Q: What does PET-OMAD-S (machine-learned potential) give for Ta2O5 in Cmmm?
A: The V/N is 14 A^3/atom.
In experiments on Ta2O5 (Pmmm), the volume is 12.73 Å³/atom (diffraction).

Q: What does PET-OMat-S (machine-learned potential) give for ZnNiW6 in Pm-3?
A: The lowest q = 0 optical phonon frequency ν_opt (minus sign if imaginary) is 55.51 cm⁻¹.

Task: estimate the LDA (VWN)+U result for CoLi2Cl4 in Cmmm (uniaxial strain ε = +1% along [010]).
Answer: magnetic moment 0.4 μB/atom
Experimentally, unstrained CoLi2Cl4 (Cmmm) has a saturation moment per atom of 0.34 μB (powder, in a saturating field, 2.5 K, SQUID magnetisation at 70 kOe).

Task: estimate the r2SCAN result for WO3 in Pm-3m (ε_biax = +1% in the (001) plane).
Answer: lowest q = 0 optical phonon frequency ν_opt (minus sign if imaginary) -322.3 cm⁻¹